SiSe2 (Fdd2), on the lattice of GeSe2
functional: r²SCAN
frequency of the lowest Γ-point optical mode (negative values denote imaginary frequencies): 24.95 cm⁻¹

Sc₂Ga₂AlN₅ (scandium gallium aluminum nitride) (R3m, no. 160)
functional: PBEsol
remark: without LO-TO splitting
maximum zone-center phonon frequency (no LO-TO splitting): 706 cm⁻¹

Mg₃CdO₄ (magnesium cadmium oxide) (P4/mmm, no. 123)
functional: LDA
theoretical VBM–CBM gap: 1.31 eV

Ba₃Hf₂O₇ (barium hafnium oxide) (I4/mmm, no. 139), -1.5% isotropic strain within the (100) plane
functional: PBEsol
theoretical VBM–CBM gap: 3.47 eV

O₈PbSi₂Sn (Cmmm, no. 65)
functional: PET-OMat-S (machine-learned potential)
incompressibility: 201 GPa

KBiO₂ (potassium bismuth oxide) (C2/c, no. 15), +3% isotropic strain within the (010) plane
functional: r²SCAN
unit-cell parameter a: 8.090 Å
b lattice parameter: 7.737 Å
lattice constant c: 6.146 Å
density ρ: 5.901 g/cc
average distance from each atom to its closest neighbor: 2.266 Å
distance from bismuth to the closest atom in its first coordination shell: 2.089 Å
lab value: KBiO2 (C2/c): a = 7.831, b = 7.909, c = 5.969 Å (single crystal, single-crystal diffraction, on the paper's own axes)

Ga₂Al₃As₅ (gallium aluminum arsenide) (Imm2, no. 44)
functional: LDA
theoretical minimum direct band gap: 1.300 eV

YInS₂ (yttrium indium sulfide) (R3̄m, no. 166)
functional: MACE-MPA-0 (machine-learned potential)
frequency of the lowest Γ-point optical mode (negative values denote imaginary frequencies): 36.30 cm⁻¹